We ran DFT-LDA on the (010) surface of Al3PAsSb (Cm) (8.2 Å film) and found that its ionization potential (IP) is 5.50 eV. When zincblende AlN(110) (15.5 Å thick layer) is calculated with r²SCAN, the ionization potential (IP) is 5.84 eV. Experimentally, AlN (P63mc) has an ionisation energy of 9.5 eV (air-exposed epitaxial film, unchanged after sputter and anneal, synchrotron ARUPS). We ran r²SCAN on the (001) surface of IrSi (P213) (9.5 Å film) and found that its WF is 4.70 eV. Experiment gives IrSi (Pnma) a work function of 5.08 eV (photoemission in UHV). When a film with its surfaces parallel to the (001) planes of MnMgGe (~13 Å thick, outermost Mg replaced by Al) is calculated with GGA-PBEsol (remark: doubtful), the DOS near E_F (about ±0.2 eV) is 0.556 states/eV per atom and the near-E_F spin polarization is -0.33 %.